With PBEsol, we obtain for Mg3Cd2ZnS6 in P-4m2 a direction-averaged hole mass mh (harmonic mean) of 0.509 m_e.
With r²SCAN, we obtain for Rb3VSeTe3 in R3m (same cell size and shape as Rb3NbSeTe3) a direction-averaged hole mass mh (harmonic mean) of 0.880 m_e, a C11 of 14.49 GPa, a C12 of 8.37 GPa, a C13 of 7.79 GPa and a C33 of 21.70 GPa.
With HSEsol, we obtain for C7H7ClN2S in P-1 (at 2 GPa) (remark: doubtful) a direction-averaged hole mass mh (harmonic mean) of 2.203 m_e.
With PBEsol, we obtain for Li2HgGeS3Se in Cm (remark: doubtful) a direction-averaged hole mass mh (harmonic mean) of 1.149 m_e.
Calculations on C14H14PtO16 in P-1 with OFR2 (remark: doubtful) yield a direction-averaged hole mass mh (harmonic mean) of 4.723 m_e.
With r2SCAN+rVV10, we obtain for C16H12Te2 in P21/c a direction-averaged hole mass mh (harmonic mean) of 2.898 m_e.
Calculations on double perovskite Ca3WO6 (under uniaxial strain of +2.4% in the [100] direction) with r²SCAN (remark: doubtful) yield a direction-averaged hole mass mh (harmonic mean) of 3.790 m_e.
Calculations on 2H-WSe2 (strained +2.25% in shear between [1-100] and [11-20]) with LDA yield a direction-averaged hole mass mh (harmonic mean) of 0.793 m_e, an energy difference ΔE with respect to the unstrained lattice of 2.567 meV per atom and a stress in shear of 1.873 GPa. As measured, WSe2 (1H monolayer, P63/mmc) has a hole mass of 0.42 m_e (monolayer, doped, scanning SET compressibility).